Simulation summary

GGA-PBE run on Li₄Cl₃Br [No. 166] finished: unit cell dimension a = 3.707 Å, lattice constant c = 36.27 Å, ρ = 2.470 g/cm^3, average nearest-neighbour interatomic distance = 2.608 Å, shortest interatomic contact = 2.595 Å
GGA-PBE run on (110)-oriented sphalerite-type CdTe surface, slab thickness = 13.8 Å finished: theoretical minimum vertical band gap = 1.286 eV; vs expt.: bulk CdTe (sphalerite, F-43m): band gap 1.5 eV (at Γ)
GGA-PBEsol run on Zn₂Mg₃O₅ [No. 12], neutral magnesium-on-zinc antisite defect, 30 atoms per supercell, pure elements as reference finished: E_form = -2.9 eV
GGA-PBEsol run on NiCo₂Fe [No. 123] finished: DOS within ~0.4 eV of EF = 0.982 states/eV per atom, Voigt–Reuss–Hill shear modulus = 106.8 GPa, modulus of elasticity (Hill average) = 277.6 GPa, single-crystal elastic constant C11 = 308.1 GPa, single-crystal elastic constant C12 = 199.2 GPa, single-crystal elastic constant C13 = 193.0 GPa
GFN1-xTB (tight binding) run on W₂Nb₂SSe₇ [No. 6] finished: DOS within ~0.4 eV of EF = 0.545 states/eV per atom
PBEsol0 run on Sn₃Hf₃N₈ [No. 166] finished: theoretical band gap Eg = 1.9 eV
DFT-LDA run on (112̄0)-oriented Cd₃SeTe₂ surface [No. 156], slab thickness = 4.5 Å finished: electron affinity (EA) = 3.7 eV
PBE+D3(BJ) run on (100)-oriented AlIn₄P₅ surface [No. 82], slab thickness = 18.5 Å finished: theoretical band gap Eg = 1.0 eV; vs expt.: Al0.2In0.8P (P63mc): band gap 1.8 eV (nanostructure, 300 K, broad cathodoluminescence peak assigned to the shell)
rVV10 run on NbMoTe₄ [No. 187], substitutional tungsten on the molybdenum site, site fraction 1/4 finished: DOS within ~0.4 eV of EF = 0.456 states/eV per atom
HSE run on CoVSi [No. 216] finished: theoretical widest gap in the density of states around EF = 1.535 eV, theoretical E_gap (HOMO-LUMO) = 1.535 eV
vdW-DF run on (010)-oriented Ga₃Pd₇ surface [No. 12], slab thickness = 6.2 Å finished: DOS within ~0.2 eV of EF = 0.366 states/eV per atom
PW91 run on Zr2S2TeSe, sheet finished: electron affinity (EA) = 5.3 eV
GGA-PBEsol run on NbWO4 [P-421m], (100) surface, 4.9 Å film finished: γ_surf = 1.5 J m-2
GGA-PBE run on SnSi₂O₆ [No. 15], neutral tin vacancy, 36-atom supercell finished: theoretical widest gap in the density of states around EF = 3.099 eV, theoretical E_gap (HOMO-LUMO) = 0.000 eV
GGA-PBEsol run on GaAlP2 [P3m1], neutral Ga interstitial, 36-atom cell, from the pure elements finished: E_form = 2.6 eV
PET-OMat-S (machine-learned potential) run on Hf2Zr2C3N [R-3m] finished: Voigt–Reuss–Hill shear modulus = 166.2 GPa, modulus of elasticity (Hill average) = 401.9 GPa, single-crystal elastic constant C11 = 450.9 GPa, single-crystal elastic constant C12 = 119.2 GPa, single-crystal elastic constant C13 = 123.7 GPa, single-crystal elastic constant C33 = 439.1 GPa